Co$_4$NbW (space group F$\bar{4}$3m) by LAK → magnetic moment per atom 1.34 μB per atom
PtVSSe$_3$ (space group P3m1), (0001)-plane biaxial strain: +1.6%, cell clamped out of plane by DFT-LDA → magnetic moment per atom 0.20 μB per atom
NiCoAl$_2$ (space group P4/mmm) by DFT-LDA → magnetic moment per atom 0.00 μB per atom
BiGaFe$_2$Pr (space group I4mm) by DFT-LDA (remark: 4f moments left out) → magnetic moment per atom 0.31 μB per atom
V$_2$BiKO$_6$ (space group P4mm) by PBE+U → magnetic moment per atom 0.00 μB per atom
antiperovskite Fe3RhN (space group Pm-3m), +1% biaxial strain in the (001) plane, other dimensions held by GGA-PBEsol → magnetic moment per atom 1.65 μB per atom [experiment: unstrained Fe3RhN (Pm-3m): net moment = 1.66 μB/atom (from the saturation magnetisation)]
ordered EuS$_{0.5}$Te$_{0.5}$ (space group P4/mmm) by HSE → magnetic moment per atom 3.50 μB per atom
GaCr$_3$N (space group Pm$\bar{3}$m), at the lattice parameters of Co$_3$GaN by GGA-PBEsol → magnetic moment per atom 0.00 μB per atom
orthorhombic potassium cadmium nickel fluoride KCdNiF₆ (space group Imma) by r²SCAN → magnetic moment per atom 0.00 μB per atom
gupeiite (Fe$_3$Si) by GGA-PBEsol → magnetic moment per atom 1.20 μB per atom [experiment: saturation moment per atom = 1.2 μB (DO3, extrapolated to 0 K)]
Fe$_2$AgNaO$_3$ (space group P2$_1$2$_1$2$_1$) by r²SCAN → magnetic moment per atom 0.00 μB per atom
Bi2RuAlO6 (space group P4/mmm), at 8 GPa by r²SCAN → magnetic moment per atom 0.12 μB per atom
Sn$_3$VS$_8$ (space group P2/m), under uniaxial strain of -2.4% in the [010] direction by r²SCAN → magnetic moment per atom 0.08 μB per atom
AlFe$_3$ (space group Fm$\bar{3}$m), at the lattice parameters of Fe$_3$Ga by GGA-PBE → magnetic moment per atom 1.50 μB per atom [experiment: unstrained AlFe3 (Fm-3m): saturation moment per atom = 1.3 μB]
InCrF$_5$ (space group Immm) by GGA-PBEsol → magnetic moment per atom 0.57 μB per atom
InFe$_2$HfSb (space group I4mm) by GGA-PBE → magnetic moment per atom 0.00 μB per atom
BiNi$_2$LiO$_4$ (space group C2/m) by r²SCAN → magnetic moment per atom 0.12 μB per atom
Fe$_3$Mn (space group C2/m) by DFT-LDA → magnetic moment per atom 0.00 μB per atom
Fe$_6$LiGe$_3$Si (space group R3m) by GGA-PBE → magnetic moment per atom 0.88 μB per atom
FeNiAsCl (space group Pmm2) by GGA-PBEsol (remark: not the ground state) → magnetic moment per atom 0.68 μB per atom
Ni$_2$Ca$_3$O$_5$ (space group Cm) by PBE+U → magnetic moment per atom 0.31 μB per atom
TiMoHf$_2$S$_8$, free-standing 2D crystal by GGA-PBE → magnetic moment per atom 0.03 μB per atom
LiCo3O6 (space group C2/m), +1% biaxial strain in the (001) plane by GGA-PBEsol → magnetic moment per atom 0.20 μB per atom
NiMn$_2$F$_6$ (space group P4$_2$/mnm) by PBE+U → magnetic moment per atom 0.00 μB per atom
SnFeCu$_2$Se$_4$ (space group I$\bar{4}$2m) by r2SCAN+rVV10 → magnetic moment per atom 0.00 μB per atom
BiNi$_2$NaO$_4$ (space group P4/nmm) by r²SCAN → magnetic moment per atom 0.00 μB per atom
Ni$_4$Pd$_2$PtFe (space group Pmm2), (010) plane strained biaxially by +1% by GGA-PBEsol → magnetic moment per atom 0.80 μB per atom
MnCdSeTe (space group Cm), under uniaxial strain of +0.75% in the [100] direction by GGA-PBEsol → magnetic moment per atom 0.00 μB per atom
AuCoMg (space group Amm2), pressure: 5 GPa by GGA-PBE → magnetic moment per atom 0.47 μB per atom
Ir$_3$NdB$_2$ (space group P6/mmm) by r²SCAN → magnetic moment per atom 0.56 μB per atom
ZrTiCrN$_3$ (space group Imm2), (001) plane strained biaxially by +1% by GGA-PBE → magnetic moment per atom 0.36 μB per atom
Ni$_2$Pd$_3$Co (space group Amm2) by GGA-PBEsol → magnetic moment per atom 0.74 μB per atom